Compound, Symmetry, System, Functional, Remark, Result, measured
Cs2AgRhCl6, P-3m1, -, DD-RSH-CAM+SOC, -, theoretical min. direct gap 5.189 eV, -
gamma-gallium selenide, -, -, MVS, -, theoretical min. direct gap 2.415 eV, band gap 2.1 eV (Photoluminescence)
Ba4SSe3, Cmmm, -, DFT-PBEsol, -, theoretical min. direct gap 1.862 eV, -
rock-salt CaTe, Fm-3m, -3.6% biaxial strain in the (001) plane, DFT (LDA), -, theoretical min. direct gap 2.326 eV, -
Au3N, Pm-3m, -, HISS, -, theoretical min. direct gap 1.876 eV; hole eff. mass (directional harmonic avg.) 0.192 mₑ; Hill shear modulus 31.54 GPa; Hill-averaged Young's modulus 86.70 GPa; elastic modulus C11 203.4 GPa; elastic modulus C12 71.08 GPa, -
CdSiN2, I-42d, at 4 GPa, M06-HF, -, theoretical min. direct gap 10.44 eV, -
Cd2Pb2SSe2Te, Amm2, -, DFT-HSE06, -, theoretical min. direct gap 1.469 eV, -
KBa2SbO5, Immm, -, DFT (LDA), -, theoretical min. direct gap 2.792 eV, -
Mg2Cd3Te5, I-4m2, -, r2SCAN+D4, -, theoretical min. direct gap 1.855 eV, "Cd0.6Mg0.4Te (alloy, F-43m): band gap 2.35 eV (film, 5 K)"
PbSnS3, C2/m, on the lattice of BaSnS3, vdW-DF-cx, doubtful: the gap is so narrow that the bands may be crossed or inverted, theoretical min. direct gap 0.153 eV, "unstrained PbSnS3 (orthorhombic, Pnma): band gap 1.05 eV"
CoIrGe2, Pmc21, -, DFT-HSE06, doubtful, theoretical min. direct gap 0.679 eV, -
MgZn3S2Se2, R3m, -1% uniaxial strain parallel to [0001], r2SCAN+D3(BJ), -, theoretical min. direct gap 2.163 eV, -